crystal & space group & case & theory & remark & result & measured \\
\hline
BiOI & I4/mmm & - & r²SCAN+rVV10 & - & E$_f$ -1.07 eV atom⁻¹ & - \\
monoclinic iron(II) oxide (FeO) & C2/c, no. 15 & - & r²SCANh & - & maximum local magnetic moment 3.37 Bohr magnetons; J$_s$ 0.00 T; energy of the lowest non-ferromagnetic order relative to the ferromagnetic state -39 meV per magnetic atom & FeO (Fm-3m): ordered moment = 4.03 μB (for Fe, for the composition Fe₀.₉₉O, at 8 K, by neutron diffraction, on a powder) \\
tetragonal RbAg$_2$PS$_4$ & I$\bar{4}$2m, no. 121 & - & HSEsol & - & V/N 22.6 A^3/atom & - \\
monoclinic NSe$_2$Br$_3$ & C2, no. 5 & - & DFT-HSE06 & - & calculated electronic band gap 1.42 eV & - \\
Li2GeTeO6 & C2 & - & DFT-r2SCAN & - & crystallographic density D$_x$ 4.81 g/cc; cohesive energy of the solid 4.38 eV atom⁻¹ & - \\
hexagonal La$_7$Ir$_3$ & P6$_3$mc, no. 186 & - & DFT-r2SCAN & - & ΔE for La(s) release 0.19 eV per La atom & - \\
delafossite CuRhO$_2$ & - & pH: 7 & a Pourbaix diagram (r²SCAN, with tabulated energies of ions and oxides) & - & aqueous decomposition free energy ΔG$_{pbx}$ at 1.23 V and pH 7 0.23 eV atom⁻¹; atomic fraction lost to dissolution or gas evolution at pH 7 and 1.23 V (excluding O and H) 0.0 %; volume ratio of oxygen-containing solid products to the parent phase at pH 7 and 1.23 V 1.1 & - \\
rhombohedral AgMnCl$_3$ & R32, no. 155 & - & r²SCAN+rVV10 & - & total magnetic moment per atom 0.00 μB/atom & - \\
orthorhombic PrAsTe & Pnma, no. 62 & - & DFT-r2SCAN & 4f levels left out & calculated electronic band gap 0.23 eV & - \\
hexagonal MnZrS$_2$ & P6$_3$/mmc, no. 194 & - & DFT-r2SCAN & - & total magnetic moment per atom 0.00 μB/atom & - \\
Rb2NaYBr6 & Fm-3m & - & DFT-HSE06 & - & calculated electronic band gap 5.39 eV & - \\
Be2GaBS5 & P1 & - & a learned potential, on a structure that the potential relaxed and DFT didn't & - & mean atomic volume of the structure optimised with a machine-learned potential and not with DFT 15.94 A^3/atom; MLFF formation energy E$_{form}$ of the MLFF-optimised structure without DFT re-optimisation -0.936 eV atom⁻¹; energy relative to competing phases from a machine-learning potential, on a geometry optimized with the potential but not with DFT 41 meV/atom & - \\
trigonal Ba$_3$Lu$_2$WO$_9$ & P$\bar{3}$m1, no. 164 & - & r²SCANh & - & calculated electronic band gap 3.59 eV & - \\
Tl2SrTa2O7 & C2/m & - & r²SCAN+rVV10 & - & crystallographic density D$_x$ 9.06 g/cc; energy relative to competing phases -16 meV/atom; cohesive energy of the solid 6.31 eV atom⁻¹ & - \\
orthorhombic LiLaGdSbTe$_2$ & Cmcm, no. 63 & - & DFT-r2SCAN & - & calculated electronic band gap 0.27 eV & - \\
cubic MgAg$_3$PS & F$\bar{4}$3m, no. 216 & - & r²SCAN+rVV10 & - & E$_f$ -0.26 eV atom⁻¹ & - \\